## L12 Ni3Ge (Pm-3m)
PBEsol results
density of states within about 0.4 eV of the Fermi level: 0.686 states/eV per atom
shear modulus (Hill average): 98.35 GPa
Young's modulus (Hill average): 256.4 GPa
elastic constant C11: 313.1 GPa
elastic constant C12: 169.2 GPa
elastic constant C44: 121.2 GPa
expt.: C11 263 GPa (single crystal), C12 143 GPa (L12), C44 103 GPa (L12)

## elemental tin (No. 63)
PBEsol results
transverse speed of sound in a polycrystal: 1.843 km/s
elastic Debye temperature: 182.6 K
expt.: Sn (I41/amd): transverse speed of sound 1.67 km/s (293 K, isotropic solid); Sn (white, I41/amd): Debye temperature 195 K (calorimetric, low-temperature limit)

## WTa4C2N3 (No. 156), v_{N}[0] defect (site 3 of 3), 40-atom cell
HSEsol results
density of states within about 0.4 eV of the Fermi level: 0.267 states/eV per atom

## Th-Zn compound ThZn4 (No. 139), (100) surface plane, 6.3 Å film
PBEsol results
calculated band gap: 0.0 eV

## discandium carbide (No. 164)
r²SCAN+D3(BJ)-ATM+SOC results
density of states within about 0.4 eV of the Fermi level: 0.724 states/eV per atom

## K4CuAgSbBi (No. 8)
PET-OMAD-S (machine-learned potential) results
formation energy: -0.3 eV/atom

## indium gallium telluride (InGa2Te4) (No. 121), (101) surface plane, 16.3 Å film
rev-vdW-DF2 results
density of states within about 0.2 eV of the Fermi level: 0.417 states/eV per atom

## W2TiMoS8 (P3m1), neutral H interstitial, 48-atom cell
r²SCAN+D3(BJ)+SOC results
density of states within about 0.4 eV of the Fermi level: 0.141 states/eV per atom

## zirconium tin selenide (ZrSnSe4) (No. 36), ultrathin sheet, 1 layer
rVV10 results
formation energy: -0.7 eV/atom

## yttrium iridium germanide (Y4Ir7Ge6) (No. 229)
LDA results
density of states within about 0.4 eV of the Fermi level: 0.384 states/eV per atom

## strontium bismuth aluminum oxide (SrBi2Al2O7) (No. 155), v_{Bi}[0] defect, 48-atom cell
HSE06 results
mean outward shift of the defect site's first shell of neighbours: 0.282 Å
largest shift of a host atom: 0.323 Å

## Ni-Cu-Al compound Ni6Cu5Al (No. 71)
PBEsol results
density of states within about 0.4 eV of the Fermi level: 1.120 states/eV per atom
shear modulus (Hill average): 74.82 GPa
Young's modulus (Hill average): 199.1 GPa
Poisson's ratio (Hill average): 0.331
longitudinal speed of sound in a polycrystal: 5.783 km/s
transverse speed of sound in a polycrystal: 2.909 km/s

## KHfO3 (C2/c)
HSE12s results
calculated smallest direct gap: 5.826 eV

## Zn2Hg2Se3Te (No. 115), Zn_{Se}[0] defect (next to 4 Zn), 32-atom cell
r2SCAN results
remark: doubtful: the moment doesn't fit the electron count, so bands are partly filled on this k-mesh
net spin moment of the cell: 0.889 μB
largest spin moment on one atom: 0.116 μB

## La-Ag-Zn compound LaAg9Zn3 (No. 2), Cd_{Ag} defect (10-fold site), 1 in 18
LDA results
density of states within about 0.4 eV of the Fermi level: 0.405 states/eV per atom

## barium silicide (No. 166), Sr_{Ba} defect, 1 in 8
mBEEF results
density of states within about 0.4 eV of the Fermi level: 0.218 states/eV per atom